Calculated properties

formula; symmetry; theory; result; expt.
vacancy-ordered double perovskite Cs2PtCl6; Fm-3m; r2SCAN+rVV10 shifted to the HSE06 gap; "refractive index extrapolated to infinite wavelength 1.89; electronic contribution to the dielectric constant 3.58; 589 nm refractive index 1.95; Abbe number Vd 19; direct optical absorption onset E_onset at 1 μm⁻¹ 3.73 eV; computed E_onset − Eg 0.42 eV"; refractive index = 1.757 (on a powder)
orthorhombic (NH4)2SO4 (ammonium sulfate); No. 33; r2SCAN+rVV10 shifted to the HSE06 gap; "refractive index extrapolated to infinite wavelength 1.54; electronic contribution to the dielectric constant 2.39; 589 nm refractive index 1.55; long-wavelength Δn 0.006; double refraction for 589 nm light 0.006; Abbe number Vd 85"; (NH4)2SO4 (mascagnite, Pnma): refractive index = 1.533
tetragonal Cs2TaI2Cl4; No. 139; r2SCAN+rVV10 shifted to the HSE06 gap; "refractive index extrapolated to infinite wavelength 1.99; electronic contribution to the dielectric constant 3.95; 589 nm refractive index 1.84; long-wavelength Δn 0.137; double refraction for 589 nm light 0.067; direct optical absorption onset E_onset at 1 μm⁻¹ 1.51 eV"; -
K2CuMgBr5; Cmc21; r2SCAN+rVV10 shifted to the HSE06 gap; "refractive index extrapolated to infinite wavelength 1.78; electronic contribution to the dielectric constant 3.16; 589 nm refractive index 1.81; long-wavelength Δn 0.025; double refraction for 589 nm light 0.030; Abbe number Vd 34"; -
tetragonal Mg7NiO8; No. 123; r2SCAN+U shifted to the HSE06 gap; "refractive index extrapolated to infinite wavelength 1.74; electronic contribution to the dielectric constant 3.02; 589 nm refractive index 1.76; long-wavelength Δn 0.018; double refraction for 589 nm light 0.022; Abbe number Vd 52"; -
cubic Fr3CrF6; No. 225; r2SCAN+U shifted to the HSE06 gap; "refractive index extrapolated to infinite wavelength 1.57; electronic contribution to the dielectric constant 2.48; 589 nm refractive index 1.59; Abbe number Vd 72; direct optical absorption onset E_onset at 1 μm⁻¹ 7.33 eV; computed E_onset − Eg 1.73 eV"; -
monoclinic Na2CeSbTe4; No. 10; r2SCAN+rVV10 shifted to the HSE06 gap; "refractive index extrapolated to infinite wavelength 2.89; electronic contribution to the dielectric constant 8.36; 589 nm refractive index 3.26; long-wavelength Δn 0.271; double refraction for 589 nm light 0.429; direct optical absorption onset E_onset at 1 μm⁻¹ 2.83 eV"; -
BaMgTiF7; P21/c; r2SCAN+U shifted to the HSE06 gap; "refractive index extrapolated to infinite wavelength 1.52; electronic contribution to the dielectric constant 2.30; 589 nm refractive index 1.53; long-wavelength Δn 0.022; double refraction for 589 nm light 0.024; Abbe number Vd 81"; -
trigonal Cs3Gd2Cl9; No. 164; r2SCAN+rVV10 shifted to the HSE06 gap; "refractive index extrapolated to infinite wavelength 1.68; electronic contribution to the dielectric constant 2.83; 589 nm refractive index 1.70; long-wavelength Δn 0.010; double refraction for 589 nm light 0.010; Abbe number Vd 49"; -
C28H34N4O4; P-1; r2SCAN+rVV10 shifted to the HSE06 gap; "refractive index extrapolated to infinite wavelength 1.78; electronic contribution to the dielectric constant 3.17; 589 nm refractive index 1.86; long-wavelength Δn 0.471; double refraction for 589 nm light 0.627; direct optical absorption onset E_onset at 1 μm⁻¹ 3.39 eV"; -
monoclinic FeGeSe; No. 14; r2SCAN shifted to the HSE06 gap; "refractive index extrapolated to infinite wavelength 4.07; electronic contribution to the dielectric constant 16.6; 589 nm refractive index 4.84; long-wavelength Δn 0.251; double refraction for 589 nm light 0.668; direct optical absorption onset E_onset at 1 μm⁻¹ 1.53 eV"; -
tetragonal CsTlSeO4; No. 82; r2SCAN+rVV10 shifted to the HSE06 gap; "refractive index extrapolated to infinite wavelength 1.64; electronic contribution to the dielectric constant 2.70; 589 nm refractive index 1.67; long-wavelength Δn 0.021; double refraction for 589 nm light 0.022; Abbe number Vd 30"; -
monoclinic K3PrBi2Se6; No. 12; r2SCAN+rVV10 shifted to the HSE06 gap; "refractive index extrapolated to infinite wavelength 2.71; electronic contribution to the dielectric constant 7.35; 589 nm refractive index 3.04; long-wavelength Δn 0.244; double refraction for 589 nm light 0.384; direct optical absorption onset E_onset at 1 μm⁻¹ 2.99 eV"; -
MgTiMo(PO4)3; R3c; r2SCAN+U shifted to the HSE06 gap; "refractive index extrapolated to infinite wavelength 1.88; electronic contribution to the dielectric constant 3.55; 589 nm refractive index 2.02; long-wavelength Δn 0.099; double refraction for 589 nm light 0.577; direct optical absorption onset E_onset at 1 μm⁻¹ 1.45 eV"; -
monoclinic ZrSnS4; No. 12; r2SCAN+rVV10 shifted to the HSE06 gap; "refractive index extrapolated to infinite wavelength 2.83; electronic contribution to the dielectric constant 8.00; 589 nm refractive index 3.41; long-wavelength Δn 0.415; double refraction for 589 nm light 0.962; direct optical absorption onset E_onset at 1 μm⁻¹ 1.74 eV"; -
TlOsF6; R-3m; r2SCAN shifted to the HSE06 gap; "refractive index extrapolated to infinite wavelength 1.68; electronic contribution to the dielectric constant 2.84; 589 nm refractive index 1.71; long-wavelength Δn 0.011; double refraction for 589 nm light 0.012; Abbe number Vd 31"; -